Simulation summary

tetragonal ordered Mg0.5Zn0.5S (space group P-4m2, #115) was studied in DFT (PBEsol) (remark: without LO-TO splitting), where its highest zone-center phonon equals 350 cm-1.
Ag4AuSn (space group C2) was studied in HSE06 hybrid DFT, where its volume equals 18.5 Å³/atom.
tetragonal AuPd2Pt (space group P4/mmm, #123) was studied in EAM (force field), where its bulk modulus equals 205 GPa.
tetragonal AlHfSc (space group P4/nmm, #129) (cell parameters taken from ScHfSn) was studied in SOGGA, where its density of states within about 0.2 eV of the Fermi level equals 0.928 states/eV per atom.
tetragonal Mg4SSe2Te (space group P-4m2, #115) (-0.8% strain applied along the [110] axis) was studied in DFT (PBEsol), where its energy relative to the unstrained cell equals 0.136 meV/atom and its uniaxial stress, positive in tension equals -0.200 GPa.
Within TM, hexagonal CaTe (space group P63/mmc, #194) is found to have a theoretical band gap of 1.70 eV. When CaTe (Fm-3m) is measured, the optical gap is 4.1 eV.
Within DFT (PBEsol), orthorhombic CdHg2Te3 (space group Cmc21, #36) (remark: without LO-TO splitting) is found to have a highest zone-center phonon of 149 cm-1.
Within PET-OMAD-S (machine-learned potential), rhombohedral Ga2O3 (space group R-3, #148) is found to have a volume of 10.2 Å³/atom. As measured, Ga2O3 (C2/m) has a volume of 10.44 Å³/atom (273 K, diffraction).